Calculations on In3PSb2 (#139) with r2SCAN+D3(BJ) (remark: doubtful: it includes the strain energy of another functional's geometry) yield an enthalpy of formation of -0.02 eV atom⁻¹. With vdW-DF-cx, we obtain for ordered W0.5Mo0.5N (#156) (remark: doubtful: it includes the strain energy of another functional's geometry) an energy difference ΔE with respect to the P-6m2 arrangement having 12% dissimilar-atom pairs of -1.484 meV/atom. Calculations on ordered PbZr0.5Ti0.5O3 (#99) (P4mm order with 33% unlike pairs) with DFT (PBE) yield a mean atomic volume of 14.4 Å³ per atom. Calculations on ZnNiTe2 (#164) with DFT (PBE) (remark: doubtful: it includes the strain energy of another functional's geometry) yield an enthalpy of formation of -0.06 eV atom⁻¹. With SevenNet-0 (machine-learned potential), we obtain for NaBaHfBiO6 (#131) a mean atomic volume of 14.8 Å³ per atom. With DFT (PBEsol), we obtain for NiPtF6 (R-3) a length of lattice vector a of 4.909 angstrom, a c lattice constant of 13.57 angstrom, a crystallographic density D_x of 6.468 g/cc and an average distance from each atom to its closest neighbor of 1.955 angstrom. Experimentally, it has a = 4.93, c = 13.68 Å (diffraction) and a density of 6.35 g/cm³ (LiSbF6 type, powder). Calculations on YLuTa2O8 (#3) with SCAN yield an average electron effective mass of 1.86 mₑ. With DFT (PBE), we obtain for ordered Ge0.75Si0.25O2 (#65) (+1.5% biaxial strain in the (001) plane, other dimensions held) a calculated smallest direct gap of 1.530 eV. With PBE+D3, we obtain for LaCuSTe (#14) (+0.75% biaxial strain in the (010) plane) a calculated smallest direct gap of 0.406 eV. With MACE-MPA-0 (machine-learned potential), we obtain for Co10NiCu (#156) (-1.6% biaxial strain in the (0001) plane) a mean atomic volume of 10.7 Å³ per atom. Calculations on LuVIn (Fmm2) (-0.75% biaxial strain in the (010) plane) with DFT (PBEsol) yield a longest Lu bond length in the first coordination shell of 3.565 angstrom and a relative change in the (010) interplanar spacing of 0.442 %. With PET-MAD-S 1.6 (machine-learned potential), we obtain for W3Ta5 (#10) a mean atomic volume of 17.1 Å³ per atom. Calculations on Li4TiVO6 (#15) with r2SCAN meta-GGA yield a largest atomic spin magnetic moment of 0.950 Bohr magnetons. With DFT (PBE), we obtain for Al2PAs (P3m1) (on the lattice of Ga2PAs) a frequency of the lowest Γ-point optical mode (negative values denote imaginary frequencies) of 62.94 cm⁻¹, an average high-frequency dielectric constant of 8.833 and a direction-averaged n(0) of 2.972. Calculations on Sr2AlTaO6 (strontium aluminum tantalate) (#123) with DFT (PBE) yield a calculated smallest direct gap of 1.732 eV. Calculations on Hf5S6Se4 (Cm) (-1% biaxial strain in the (001) plane) with SevenNet-0+D3(BJ) (machine-learned potential) yield an E_strain of 1.987 meV/atom and an average in-plane stress (tensile positive) of -1.441 GPa. With DFT-LDA, we obtain for fluorite-type cobalt disilicide (#225) (+1.5% uniaxial strain along [110]) (remark: without LO-TO splitting) a highest phonon wavenumber at q = 0 (without LO–TO splitting) of 353 cm⁻¹. Calculations on TaWO4 (P-6m2) (-0.75% biaxial strain in the (0001) plane) with rVV10 yield a relative change in the (0001) interplanar spacing of 0.398 %. Calculations on TaIrCo2 (#123) (at 5 GPa) with PBEsol+SOC yield a calculated band-gap energy of 0.00 eV. With MACE-MPA-0+D3(BJ) (machine-learned potential), we obtain for LuScTa2O8 (#3) (-0.75% biaxial strain in the (001) plane) a mean atomic volume of 12.0 Å³ per atom. Calculations on rutile GeO2 (P42/mnm) with GW (G0W0 from PBE) yield a calculated smallest direct gap of 3.056 eV. As measured, GeO2 (P42/mnm) has a band gap of 4.68 eV (rutile, 10 K, optical absorption). With GFN1-xTB (tight binding), we obtain for CuCl (copper monochloride) (#225) a mean atomic volume of 16.7 Å³ per atom. In experiments on CuCl (P63mc), the volume is 21.25 Å³/atom (diffraction). Calculations on NiAg7 (Cmmm) with WC (remark: doubtful: it includes the strain energy of another functional's geometry) yield an enthalpy of formation of 0.11 eV atom⁻¹. With DFT (PBEsol), we obtain for TaW (#65) a frequency of the lowest Γ-point optical mode (negative values denote imaginary frequencies) of 141.7 cm⁻¹.